When the (100) surface of ZrVSi2 (Pmn21) (7.3 Å film) is calculated with DFT-LDA, the nearest-neighbor distance averaged over all atoms is 2.444 angstrom, the film thickness (nucleus to nucleus) is 5.727 angstrom and the shortest nearest-neighbor distance is 2.345 angstrom.
When a neutral N vacancy (next to 2 Ge and 1 Si) in GeSiN2O (Cm, No. 8) (calculated in a cell of 30 atoms) is calculated with DFT-LDA, the total magnetic moment per cell is 1 Bohr magnetons and the maximum local spin moment is 0.177 Bohr magnetons.
When wolframite-type ScTaO4 (P2/c) is calculated with GGA-PBE, the theoretical electronic band gap is 4.06 eV.
We ran GGA-PBEsol on a slab cut parallel to the (001) plane of Ru (approximately 9 Å thick, with Pt on the outermost Ru sites) and found that its near-Fermi-level density of states (DOS, window half-width ≈ 0.2 eV) is 1.044 states/eV per atom.
When a neutral Te interstitial in Pt3Se4Te2 (P-3m1) (36-atom cell) is calculated with vdW-DF2, the near-Fermi-level density of states (DOS, window half-width ≈ 0.4 eV) is 0.333 states/eV per atom.
We ran GGA-PBE on a neutral Bi vacancy in KBi2 (Fd-3m) (24-atom cell) and found that its average outward displacement of the defect's nearest neighbors is 0.027 angstrom and its greatest distance moved by any host atom is 0.060 angstrom.
When Co2TiSnO6 (R3, No. 146) is calculated with r2SCAN meta-GGA, the net spin moment is 0.60 μ_B/atom.
We ran HSE06@PBE on MoSSe (Cm, No. 8) and found that its theoretical lowest direct band-gap energy E_dir is 1.802 eV.
We ran MACE-MPA-0 (machine-learned potential) on Ba4Zr2HfTiO12 (I4mm, No. 107) and found that its frequency of the highest optical mode at Γ in the computed cell is 754.4 cm⁻¹ and its ΔH_mix relative to Ba2ZrTiO6 (P4mm) and Ba2ZrHfO6 (P4mm) is 10.55 meV per atom.
When SiGe (P63/mmc) is calculated with HSE06@PBE, the theoretical lowest direct band-gap energy E_dir is 1.294 eV.
When Nb incorporated on the Ti sublattice in CoTiO3 (R-3, No. 148) (site fraction 1/8) is calculated with r2SCAN meta-GGA (remark: doubtful), the theoretical largest E_g near the Fermi energy is 0.638 eV. Measurements on undoped CoTiO3 (R-3) find a band gap of 2.2 eV.
We ran DFT-LDA on a neutral B antisite on the As site (site 4 of 5) in Ga3B2As5 (Cm, No. 8) (30-atom supercell, elemental reference states) (remark: doubtful: it includes the strain energy of another functional's geometry) and found that its E_form is 3.37 eV.
When an isolated sheet of VPt3Se8 (P-3m1, No. 164) (layer count 1) is calculated with PBE+D3(BJ), the nearest-neighbor distance averaged over all atoms is 2.515 angstrom, the thickness between the outermost atoms is 2.823 angstrom and the lattice parameter along the a axis is 7.262 angstrom.
When Ru2Ni (P-3m1, No. 164) is calculated with AM05, the cell volume per atom is 12.5 Å³ per atom.
When ordered PbTe0.75Se0.25 (Pm-3m, No. 221) is calculated with DFT-LDA, the cell volume per atom is 30.8 Å³ per atom.
When Na2LiRh3O6 (C2/m, No. 12) is calculated with r2SCAN meta-GGA, the cell volume per atom is 10.3 Å³ per atom.
We ran GGA-PBEsol on a neutral Ti vacancy in Ta3TiC4 (Cmmm) (32-atom cell, from the pure elements) and found that its E_form is 5.64 eV.
When ordered InAs0.25Sb0.75 (Amm2, No. 38) is calculated with PET-OMAD-S (machine-learned potential), the formation enthalpy is -0.09 eV/atom.
When the (100) surface of WP2 (C2/m) (3.7 Å film) is calculated with vdW-DF2 (remark: doubtful: it includes the strain energy of another functional's geometry), the surface energy is 1.21 J m⁻².
We ran r2SCAN meta-GGA on the (110) face of rutile GeO2 (thickness t = 12.5 Å) and found that its CBM depth below vacuum is 6.26 eV.
When the (010) surface of Al2O3 (Pbcn) (9.6 Å film) is calculated with optB88-vdW (remark: doubtful: it includes the strain energy of another functional's geometry), the surface energy is 2.36 J m⁻². As measured, Al2O3 (phase not stated) has a mean surface energy of 0.905 J/m² (face).
When the (001) surface of W2Mo5 (C2/m) (15.5 Å film) is calculated with GGA-PBE (remark: doubtful: it includes the strain energy of another functional's geometry), the surface energy is 3.33 J m⁻².
We ran GGA-PBE on the (100) face of LaY3P4 (I4/mmm, No. 139) (thickness t = 5.8 Å) and found that its surface energy is 0.65 J m⁻².
When ordered GeS0.5Se0.5 (Pmc2_1, No. 26) is calculated with rev-vdW-DF2, the theoretical electronic band gap is 0.93 eV. When GeS0.5Se0.5 (alloy, Pnma) is measured, the band gap is 1.38 eV (polarised absorption and photoreflectance).
When IrPtGeSi (P21/m) is calculated with DFT-LDA, the near-Fermi-level density of states (DOS, window half-width ≈ 0.2 eV) is 0.154 states/eV per atom.
When GaAl2N3 (Cmc2_1, No. 36) is calculated with RPBE, the theoretical lowest direct band-gap energy E_dir is 3.623 eV. Measurements on GaAl2N3 (alloy, P63mc) find a band gap of 4.87 eV (film, optical transmittance and reflectance).
We ran GGA-PBEsol on a neutral In vacancy (site 1 of 6) in In6PAs5 (P3m1, No. 156) (calculated in a cell of 36 atoms) and found that its theoretical energy separation between the highest filled and lowest empty states is 0.000 eV.
We ran revPBE on the (100) face of tetragonal HfO2 (thickness t = 3.6 Å) and found that its ionisation energy is 6.16 eV.
We ran rSCAN on InGaO3 (R3c) (remark: doubtful: it includes the strain energy of another functional's geometry) and found that its formation enthalpy is -1.94 eV/atom.
We ran MACE-MPA-0 (machine-learned potential) on the (001) face of CuS (Cmcm, No. 63) (thickness t = 5.3 Å) and found that its surface energy is 0.21 J m⁻².
When the (010) face of In3AsSb2 (Imm2, No. 44) (thickness t = 20.3 Å) is calculated with GGA-PBEsol, the nearest-neighbor distance averaged over all atoms is 2.695 angstrom, the film thickness (nucleus to nucleus) is 18.57 angstrom and the shortest nearest-neighbor distance is 2.609 angstrom.
When the (100) face of SrCaGe (Pnma, No. 62) (thickness t = 8.2 Å) is calculated with r2SCAN meta-GGA, the ionisation energy is 2.22 eV.